1. Tl2SeO3 (thallium selenite) (space group No. 164): r2SCAN+rVV10 volume per atom 20.3 Å3/atom
2. cubic Laves phase HfW2: DFT (PBE) volume per atom 18.4 Å3/atom; vs experiment: volume = 18.16 Å³/atom (diffraction)
3. PbZrO3 (lead zirconate) (space group No. 46): DFT (r2SCAN) volume per atom 14.3 Å3/atom; vs experiment: PbZrO3 (Pbam): volume = 14.27 Å³/atom (100 K, diffraction)
4. Na13C6H6Cl13 (space group No. 66): DFT (r2SCAN) volume per atom 17.0 Å3/atom
5. Ru4B5 (space group No. 194): DFT (r2SCAN) volume per atom 9.7 Å3/atom
6. Hg2CrO5 (space group No. 11): r2SCAN+U volume per atom 15.8 Å3/atom
7. LaRhSb (space group No. 62): r2SCAN+rVV10 volume per atom 23.2 Å3/atom
8. LuInS3 (space group No. 148): hybrid DFT (HSE06) volume per atom 23.0 Å3/atom
9. scheelite-type hafnium silicate: DFT (r2SCAN) volume per atom 9.7 Å3/atom; vs experiment: HfSiO4 (I41/amd): volume = 10.73 Å³/atom (diffraction)
10. rhombohedral LaGaO3 (space group R-3c): hybrid DFT (HSE06) volume per atom 11.8 Å3/atom; vs experiment: volume = 11.91 Å³/atom (diffraction)
11. HfInB (space group No. 164): DFT (r2SCAN) volume per atom 16.3 Å3/atom
12. CsPt2 (space group Fd-3m): DFT (PBE) volume per atom 22.4 Å3/atom
13. spinel HgAl2S4: DFT (r2SCAN) volume per atom 19.6 Å3/atom; vs experiment: HgAl2S4 (I-4): volume = 22.07 Å³/atom (diffraction)
14. CaLaI5 (space group No. 10): r2SCAN+rVV10 volume per atom 41.2 Å3/atom
15. Cu2Re3Se6 (space group C2/c): DFT (r2SCAN) volume per atom 22.9 Å3/atom
16. Tl3NbS4 (space group I-43m): r2SCAN+rVV10 volume per atom 27.8 Å3/atom
17. CaTiBr6 (space group No. 146): rev-vdW-DF2 volume per atom 30.7 Å3/atom
18. vacancy-ordered double perovskite Rb2PdCl6 (space group Fm-3m): hybrid DFT (HSE06) volume per atom 28.6 Å3/atom; vs experiment: volume = 27.69 Å³/atom (diffraction)
19. Mg2Rh3Ge (space group No. 164): DFT (PBEsol) volume per atom 13.9 Å3/atom
20. PbTeI2 (space group No. 11): r2SCAN+rVV10 volume per atom 47.2 Å3/atom
21. LiAu(IO3)4 (space group No. 5): DFT (r2SCAN) volume per atom 15.9 Å3/atom
22. Ca3InP3 (space group No. 62): DFT (r2SCAN) volume per atom 24.1 Å3/atom
23. SiO2 (silica) (space group No. 152): r2SCAN+rVV10 volume per atom 12.3 Å3/atom; vs experiment: volume = 12.56 Å³/atom (298 K, diffraction)
24. LiOH (space group P212121): DFT (r2SCAN) volume per atom 7.8 Å3/atom; vs experiment: LiOH (P4/nmm): volume = 9.08 Å³/atom (diffraction)